formula, space group, case, measured, method, remark, highest phonon wavenumber at q = 0 (without LO–TO splitting) [1/cm]
Si3GeSn2, "I-4m2, tetragonal", -, -, GFN1-xTB (tight binding), without LO-TO splitting, 370
BaHgGa2Al, "I-4m2, tetragonal", with the lattice vectors of BaZnGa2Al, -, r2SCAN meta-GGA, without LO-TO splitting, 248
Y2Pd2PBiO2, "P4mm, tetragonal", -, -, r2SCAN meta-GGA, without LO-TO splitting, 516
K2CsSbO4, "I-4, tetragonal", -, -, r2SCAN meta-GGA, without LO-TO splitting, 715
MoBr6, "P-31m, trigonal", at p = 4.5 GPa, -, rVV10, without LO-TO splitting, 238
CsSr2F5, I4/mmm, -, -, PET-MAD-S 1.6 (machine-learned potential), without LO-TO splitting, 361
Ga3P2Sb, "P3m1, trigonal", -, "Ga3P2Sb (alloy, F-43m): highest zone-centre phonon = 335 cm⁻¹ (film, Raman scattering)", r2SCAN meta-GGA, without LO-TO splitting, 366
CrRh4, I4/m, -0.5% uniaxial strain along [100], -, SevenNet-0 (machine-learned potential), without LO-TO splitting, 203
HfNbSe2Te2, P-3m1, on the lattice of HfTiSe2Te2, -, rVV10, without LO-TO splitting, 250
In2BiSbS2, "Cm, monoclinic", [010] axis strained uniaxially by -1%, -, HSE06+D3(BJ), without LO-TO splitting, 282
WMoTiC3, "P-6, hexagonal", -, -, DFT (PBEsol), without LO-TO splitting, 669
AgCd2InS4, "I-42m, tetragonal", -, -, DFT-LDA, without LO-TO splitting, 317
SnGe4, Imma, -1.2% biaxial strain in the (100) plane, -, DFT (PBEsol), without LO-TO splitting, 270
RbSnH, "Ama2, orthorhombic", -, -, r2SCAN meta-GGA, without LO-TO splitting, 1553
Mg2YCo2, I4/mmm, -, -, HSE06 hybrid DFT, without LO-TO splitting, 316
CsScSeTe, R3m, -, -, PET-OMat-S (machine-learned potential), without LO-TO splitting, 238
SnBi2Se2Te2, "R3m, rhombohedral", "(0001) in-plane biaxial strain of +1.6%, no out-of-plane cell relaxation", -, rVV10, without LO-TO splitting, 150
Y6AlGaN2, Fm-3m, +2.25% shear strain between [110] and [001], -, HSE06 hybrid DFT, without LO-TO splitting, 441
Ir3Zn, "I4/mmm, tetragonal", -, -, DFT (PBEsol), without LO-TO splitting, 226
Mg2ZrO4, "Imma, orthorhombic", -, -, rigid-ion Morse (force field), without LO-TO splitting, 808
SeOF2, "P1, triclinic", at p = 2 GPa, -, HSE06+D3(BJ), without LO-TO splitting, 1035
ordered In0.5Al0.5As0.25Sb0.75, "R3m, rhombohedral", with the lattice vectors of In2Al2PSb3, -, r2SCAN meta-GGA, without LO-TO splitting, 353
ordered Cs0.5K0.5Br, "R-3m, rhombohedral", at p = 3 GPa, -, HSE12, without LO-TO splitting, 147
TiAs, "P-6m2, hexagonal", -, -, HISS, without LO-TO splitting, 256